Calculated properties

magnesium manganese nickel carbide (MgMnNi2C) (P4/mmm) was studied in DFT (PBEsol) (remark: not the ground state), where its lowest zone-center optical phonon frequency (negative if imaginary) equals 126.2 cm⁻¹.

Within r2SCAN meta-GGA, molybdenum phosphide (Mo2P3) (P-6m2) (+1.5% biaxial strain in the (0001) plane) is found to have a lattice parameter a of 3.361 Å, a lattice constant c of 8.137 Å, a ρ of 5.943 g/cm³, an average nearest-neighbor distance of 2.332 Å, a shortest bond length from Mo to its first coordination sphere of 2.414 Å and a longest Mo–neighbour distance in the first coordination sphere of 2.480 Å.

Within AM05, gold rhodium telluride (AuRhTe2) (R-3m) is found to have a density of states within about 0.2 eV of the Fermi energy of 0.219 states/eV per atom and a ⟨vF⟩ of 3.732 10⁵ m/s.

calcium magnesium selenide (CaMg2Se3) (Immm) (on the lattice of CaMg2S3) was studied in HSE06+BSE, where its n at 589 nm including e–h interaction equals 2.667.

In2Al3As2Sb3 (R3m) was studied in DFT-LDA, where its formation energy per atom equals -0.2 eV atom⁻¹.

Within DFT-LDA, titanium vanadium sulfide (TiVS4) (P2/m) (on the lattice of HfVS4) is found to have a calculated electronic band gap of 0.0 eV.

CuAu-ordered Ga0.5Al0.5N (at 6 GPa) was studied in WC, where its calculated electronic band gap equals 3.1 eV.

Ta2Nb2CN (P3m1) (-1% biaxial strain in the (11-20) plane) was studied in r2SCAN meta-GGA, where its density of states within about 0.2 eV of the Fermi energy equals 0.369 states/eV per atom, its E_strain equals 4.333 meV atom⁻¹ and its ⟨σ∥⟩ (tension positive) equals -5.284 GPa.

HfTaNb intermetallic (P3m1) was studied in PBEsol+SOC, where its density of states within about 0.2 eV of the Fermi energy equals 1.283 states/eV per atom and its ⟨vF⟩ equals 2.984 10⁵ m/s.

Ga3Al2P3Sb2 (Imm2) was studied in DFT (PBEsol), where its lowest zone-center optical phonon frequency (negative if imaginary) equals 45.97 cm⁻¹.

As measured, LaSF (P4/nmm) has a band gap of 2.71 eV (powder, diffuse reflectance). Within HISS+SOC, LaSF (P63/mmc) is found to have a calculated minimum direct energy gap of 3.340 eV.

W3Nb intermetallic (Pmm2) was studied in DFT (PBEsol) (remark: doubtful), where its density of states within about 0.2 eV of the Fermi energy equals 0.705 states/eV per atom.

Within r2SCAN meta-GGA, TeSe7O18 (R3) (remark: doubtful: it includes the strain energy of another functional's geometry) is found to have a mixing enthalpy with respect to R-3 Te4O9 and R-3 Se4O9 of -43.76 meV atom⁻¹.

potassium gold carbide (KAuC2) (P4/mmm) was studied in PET-OMat-S (machine-learned potential), where its formation energy per atom equals 0.1 eV atom⁻¹.

In experiments on unstrained CuAlS2 (chalcopyrite, I-42d), the refractive index is 2.4. copper aluminum sulfide (CuAlS2) (P63/mmc) (+1.2% uniaxial strain along [11-20]) was studied in r2SCAN meta-GGA, where its lowest zone-center optical phonon frequency (negative if imaginary) equals 25.92 cm⁻¹, its relative permittivity εr (electronic contribution, averaged over directions) equals 6.229 and its long-wavelength index of refraction (isotropic average) equals 2.496.

SrCuZn2In intermetallic (Imm2) was studied in HSE06 hybrid DFT, where its volume per atom equals 22 Å³ per atom.